Q: What does GW (G0W0@PBE) give for ilmenite-type NbNaO$_{3}$ (space group R$\bar{3}$)?
A: The calculated band gap is 6.1 eV.
In the lab, NbNaO3 (Pbcm) shows a band gap of 3.48 eV.

Task: estimate the HSE06@PBE result for anti-Ruddlesden-Popper Sr$_{4}$Sb$_{2}$O ([100], [001] shear strain component = +2.25%).
Answer: calculated band gap 1.6 eV

Q: What does DFT (LDA) give for monoclinic Ta-Co-Cu compound Ta$_{4}$Co$_{7}$Cu (space group C2/m)?
A: The calculated band gap is 0.0 eV.

Task: estimate the DFT-PBEsol result for orthorhombic Ti-Ta compound TiTa (space group Cmmm) (uniaxially strained by +3% along [100]).
Answer: calculated band gap 0.0 eV

Task: estimate the DFT (LDA) result for orthorhombic Zr$_{3}$SiO$_{8}$ (space group Pmmm).
Answer: calculated band gap 1.3 eV

Task: estimate the DFT (LDA) result for trigonal HgZnS$_{2}$ (mercury zinc sulfide) (space group P3m1) (biaxially strained by -2.4% in the (0001) plane).
Answer: calculated band gap 0.4 eV

Task: estimate the GLLB-SC result for GeSi2O6 (space group C2) (-1.6% biaxial strain in the (001) plane).
Answer: calculated band gap 8.1 eV

Q: What does vdW-DF-cx give for a sheet of InSe (+1% biaxial strain in its plane)?
A: The calculated band gap is 1.5 eV.

Q: What does HSE06@PBE give for monoclinic Bi$_{3}$Se$_{4}$Br (space group C2/m) (uniaxially strained by +1.6% along [010]) (remark: doubtful: the step to a band edge, which was taken from another method's bands, may not hold here)?
A: The calculated band gap is 1.4 eV.

Task: estimate the GW (G0W0@PBE) result for tetragonal Mg$_{2}$SSe (space group P$\bar{4}$m2) (uniaxially strained by +1.6% along [001]).
Answer: calculated band gap 4.2 eV

Q: What does HSE06@PBE give for trigonal Cd$_{2}$SSe (space group P3m1) (50% unlike-species pairs, P3m1 ordering)?
A: The calculated band gap is 1.6 eV.

Task: estimate the DFT (r2SCAN) result for a sheet of Hf3ZrSe4Te4 (+3% biaxial strain in its plane).
Answer: calculated band gap 0.5 eV

Q: What does PBEsol0 give for trigonal Cd$_{2}$HgTe$_{3}$ (cadmium mercury telluride) (space group P3m1)?
A: The calculated band gap is 1.2 eV.

Q: What does HSE06@PBE give for Ga3AlP2As2 (space group Pmm2) (+1% uniaxial strain along [001])?
A: The calculated band gap is 1.8 eV.

Q: What does r²SCAN+rVV10 give for monoclinic Pt$_{3}$PdSi$_{4}$ (platinum palladium silicide) (space group Pm)?
A: The calculated band gap is 0.0 eV.

Task: estimate the SCAN result for LiBiO3 (space group R-3c).
Answer: calculated band gap 0.9 eV
In the lab, LiBiO3 (Pccn) shows an optical gap of 1.8 eV (diffuse reflectance).

Task: estimate the PBEsol+D3(BJ) result for orthorhombic GaIn$_{2}$Te$_{2}$Se (space group Immm) (uniaxially strained by -1.5% along [010]).
Answer: calculated band gap 0.0 eV

Q: What does DFT (LDA) give for h-BN (space group P63/mmc) (+2% uniaxial strain along [11-20], other dimensions held)?
A: The calculated band gap is 3.3 eV.
In experiments on unstrained BN (h-BN, P63/mmc), the band gap is 5.97 eV (approximate).

Q: What does HSE06@PBE give for 8H-ZnS?
A: The calculated band gap is 3.2 eV.
Measurements on it find a band gap of 3.83 eV (8H).

Task: estimate the hybrid DFT (HSE06) result for Cs2Cu2Br3Cl3 (space group Fmm2) (on the lattice of Cs2Au2Br3Cl3).
Answer: calculated band gap 0.8 eV

Task: estimate the HSE06@PBE result for trigonal GaAlN$_{2}$ (gallium aluminum nitride) (space group P3m1).
Answer: calculated band gap 4.0 eV

Q: What does PW91 give for hexagonal NbC (niobium carbide) (space group P$\bar{6}$m2) (same cell size and shape as NbN)?
A: The calculated band gap is 0.0 eV.
In the lab, unstrained NbC (phase not stated) shows a band gap of 0 eV (a metal, no gap).

Task: estimate the HSE06@PBE result for orthorhombic GaAl$_{4}$Sb$_{5}$ (gallium aluminum antimonide) (space group Imm2).
Answer: calculated band gap 1.5 eV
Experimentally, Al0.8Ga0.2Sb (alloy, F-43m) has a band gap of 1.49 eV (300 K, cast ingot, p-type 8.6e17 to 2.8e18 cm-3, optical).

Task: estimate the DFT (LDA) result for rhombohedral Bi$_{2}$Te$_{2}$Se (space group R3m) (uniaxially strained by +1.6% along [1$\bar{1}$00]).
Answer: calculated band gap 0.2 eV
Measurements on unstrained Bi2Te2Se (kawazulite, rhombohedral tetradymite-type, R-3m) find a band gap of 0.3 eV (single crystal, 295 K, infrared reflectance with Kramers-Kronig analysis).

Q: What does GW (G0W0@PBE) give for rhombohedral BaSrTi$_{2}$O$_{6}$ (barium strontium titanium oxide) (space group R3m) (biaxially strained by -1% in the (0001) plane)?
A: The calculated band gap is 3.5 eV.
Measurements on Ba0.5Sr0.5TiO3 (alloy, Pm-3m) find an optical gap of 3.96 eV (film).

Task: estimate the B3LYP result for trigonal MoSnS$_{3}$Se (space group P3m1) (pressure: 1.5 GPa).
Answer: calculated band gap 0.0 eV

Task: estimate the PBE+D3(BJ) result for trigonal Ga$_{2}$SeS (space group P3m1) (biaxially strained by -1.5% in the (0001) plane).
Answer: calculated band gap 1.4 eV

Task: estimate the HSE06@PBE result for monoclinic SiGe$_{2}$N$_{4}$ (space group P2$_{1}$/m) (biaxially strained by +1% in the (010) plane).
Answer: calculated band gap 4.2 eV

Q: What does hybrid DFT (HSE06) give for orthorhombic CdHgSeTe (space group Pmm2) (biaxially strained by -3% in the (010) plane)?
A: The calculated band gap is 0.5 eV.

Task: estimate the HSE06+SOC result for ZnO (space group F-43m).
Answer: calculated band gap 2.3 eV
As measured, it has a band gap of 3.27 eV (zinc blende).

Q: What does DFT (LDA) give for orthorhombic CrNbS$_{4}$ (chromium niobium sulfide) (space group Cmmm) (biaxially strained by -2.25% in the (001) plane)?
A: The calculated band gap is 0.0 eV.

Task: estimate the DFT-PBEsol result for tetragonal SrHfAg$_{2}$Sb$_{4}$ (strontium hafnium silver antimonide) (space group P4mm) (pressure: 2 GPa).
Answer: calculated band gap 0.0 eV